crystal & symmetry & case & expt. & method & result \\
\hline
MoRh2 & Cmcm & on the lattice of MoPd2 & - & optB88-vdW & D(E) averaged from about 0.2 eV below to about 0.2 eV above E$_F$ 1.050 states/eV per atom \\
monoclinic Br$_3$Hg$_2$I & Cm & - & - & BEEF-vdW & incompressibility 4 GPa \\
triclinic CoNiPt$_2$ & P$\bar{1}$ & - & - & HSE06 hybrid DFT & net magnetic moment μ 0.9 μB per atom \\
rhombohedral AsB$_2$Sb & R3m & - & - & SG4 & enthalpy of formation 0.3 eV/atom \\
LuSc2Co3C6 & C2 & - & - & DFT (PBEsol) & enthalpy of formation -0.4 eV/atom \\
trigonal BaCu$_2$Se$_2$ & P$\bar{3}$m1 & - & BaCu2Se2 (Pnma): band gap 1.63 eV (diffuse reflectance) & HISS+SOC & calculated E$_g$ (direct) 2.052 eV \\
AuCuIn4 & P4/mmm & +1% biaxial strain in the (110) plane & - & r2SCAN meta-GGA & unit-cell edge length a 4.532 Å; c lattice constant 6.573 Å; density ρ 8.858 g/cm^3; nearest-neighbor distance averaged over all atoms 2.767 Å; d$_{min}$(Au–first shell) 2.848 Å; longest Au bond length in the first coordination shell 2.848 Å \\
trigonal Hf$_2$O$_6$Ti & P$\bar{3}$m1 & - & - & rVV10 & lowest optical phonon frequency at Γ (imaginary shown as negative) -235.3 cm⁻¹ \\